Computed values

Q: What does PBE give for RuSi (P2₁3, cubic) (at the lattice parameters of CoSi)?
A: The lowest optical phonon at the zone centre (negative if imaginary) is 204.3 cm⁻¹.

Task: estimate the r2SCAN result for GaHgTe₂ (R3̄m, rhombohedral) (remark: doubtful: it includes the strain energy of another functional's geometry).
Answer: formation energy -0.16 eV/atom

Task: estimate the PBE+U result for V₅BO₉ (Cmc2₁, orthorhombic).
Answer: net magnetic moment 0.67 μB/atom

Task: estimate the HSE06@PBE result for Ga₆In₂Se₅S₃ (P3m1, trigonal) (-2.25% (0001) biaxial strain, out-of-plane dimension fixed).
Answer: theoretical smallest direct gap 1.871 eV

Task: estimate the PBEsol result for AuAgTe4 (P2/c) (remark: doubtful: it includes the strain energy of another functional's geometry).
Answer: formation energy -0.04 eV/atom

Task: estimate the PBE+U result for FeAgSiO₄ (Pnma, orthorhombic).
Answer: net magnetic moment 0.00 μB/atom

Q: What does GW (G0W0 from PBE) give for MoSSe (P6₃mc, hexagonal) (under biaxial strain of +2.25% in the (0001) plane)?
A: The theoretical band gap is 0.95 eV.
As measured, MoSSe (P3m1) has an optical gap of 1.68 eV (film, 1 layer, photoluminescence).

Task: estimate the PET-OMat-S+D3(BJ) (machine-learned potential) result for Ti₃Si₃N₈ (P6̄, hexagonal).
Answer: volume 12.1 Å³/atom

Task: estimate the GFN1-xTB (tight binding) result for Ru₃NbO₈ (Cmmm, orthorhombic) (-4.5% uniaxial strain parallel to [100]) (remark: doubtful: it relaxed to a cell whose proportions differ from the given one's by over 8%).
Answer: energy relative to the unstrained cell 17.83 meV/atom and uniaxial stress, positive in tension -13.05 GPa

Q: What does PBEsol give for SnPtS2Te2 (P2/m) (-1.5% biaxial strain in the (001) plane)?
A: The density of states within about 0.2 eV of the Fermi level is 0.267 states/eV per atom, the energy relative to the unstrained cell is 2.871 meV/atom and the mean in-plane stress, positive in tension is -1.134 GPa.

Q: What does TASK give for AlGa₂In₂N₅ (C222₁, orthorhombic) (uniaxial ε_[010] = +1%, ε⊥ = 0)?
A: The hole mass (harmonic mean over directions) is 0.408 m_e.

Q: What does PBEsol give for Nb₂Ta₂CN₃ (P4/mmm, tetragonal) (at 8 GPa)?
A: The density of states within about 0.2 eV of the Fermi level is 0.449 states/eV per atom.

Q: What does PBE0 give for TiSiN2O (Cc) (at 8 GPa)?
A: The theoretical band gap is 4.86 eV.

Q: What does r2SCAN+rVV10+SOC give for MoNbS₄ (Cm, monoclinic) (at the lattice parameters of NbMoSe₄)?
A: The theoretical band gap is 0.00 eV.

Task: estimate the PBE+D3(BJ) result for Sb₂SeTe₂ (C2/m, monoclinic).
Answer: formation energy -0.12 eV/atom

Task: estimate the MS2 result for TaCu (Pm-3m) (started as CsCl type) (remark: doubtful: it includes the strain energy of another functional's geometry).
Answer: formation energy 0.17 eV/atom

Q: What does PBE give for CoPtPdZn (Pmm2) (-2% biaxial strain in the (100) plane)?
A: The volume is 13.7 Å³/atom.

Task: estimate the SevenNet-l3i5 (machine-learned potential) result for orthorhombic CoSb₂ (remark: doubtful: it relaxed to a cell whose proportions differ from the given one's by over 8%).
Answer: formation energy -0.19 eV/atom
When CoSb2 (P21/c) is measured, the formation enthalpy is -54 kJ/mol (298 K).

Task: estimate the PET-OMAD-S (machine-learned potential) result for GaAlSb2 (C2/m) (-1% biaxial strain in the (001) plane).
Answer: volume 22.5 Å³/atom

Task: estimate the WC result for RhLaSi₃ (I4mm, tetragonal).
Answer: density of states within about 0.2 eV of the Fermi level 0.357 states/eV per atom

Task: estimate the PW91 result for CsCl-type AgLi (Pm3̄m, cubic) (remark: doubtful).
Answer: mean Fermi velocity 9.109 10⁵ m/s

Task: estimate the r2SCAN result for ZnK₆S₄ (P6₃mc, hexagonal) (-0.75% uniaxial strain parallel to [112̄0]).
Answer: theoretical band gap 2.48 eV

Q: What does B3PW91 give for Ge7Sn (P3m1) (remark: doubtful: the result may have an error that comes from the set-up or the analysis)?
A: The theoretical band gap is 0.00 eV.
Experiment gives Ge7Sn (alloy, Fd-3m) a band gap of 0.46 eV (film, 295 K, photoluminescence peak).

Q: What does LAK give for Pb5HgSe5Te (P3m1) (remark: doubtful: it includes the strain energy of another functional's geometry)?
A: The formation energy is -0.39 eV/atom.

Task: estimate the LAK result for MgSr2TeO6 (Fm-3m) (on the lattice of MgBa2TeO6).
Answer: mean electron effective mass 0.36 m_e

Q: What does PET-OMat-S (machine-learned potential) give for In₂Ag₂Au₃Sb₃ (C2/m, monoclinic)?
A: The formation energy is 0.01 eV/atom.

Q: What does PBEsol give for ZnCdSeTe (Pmm2) (-2% uniaxial strain along [010])?
A: The mean electron effective mass is 0.06 m_e.

Q: What does GLLB-SC give for InGaN2 (Cm) (-1.5% uniaxial strain along [010], other dimensions held)?
A: The hole mass (harmonic mean over directions) is 0.371 m_e.

Q: What does GFN1-xTB (tight binding) give for 8H-SiC (uniaxial ε_[112̄0] = +1.5%, ε⊥ = 0)?
A: The mean electron effective mass is 0.55 m_e.
When unstrained SiC (alpha, wurtzite, P63mc) is measured, the electron mass is 0.6 m_e (300 K).

Q: What does PBE give for Al2CaS4 (Fd-3m)?
A: The formation energy is -1.25 eV/atom.

Q: What does revPBE give for BaSrHfSnO6 (F-43m)?
A: The theoretical band gap is 3.81 eV.

Task: estimate the LDA result for WMo3Se8 (Pmm2) (-0.75% biaxial strain in the (010) plane).
Answer: theoretical smallest direct gap 1.109 eV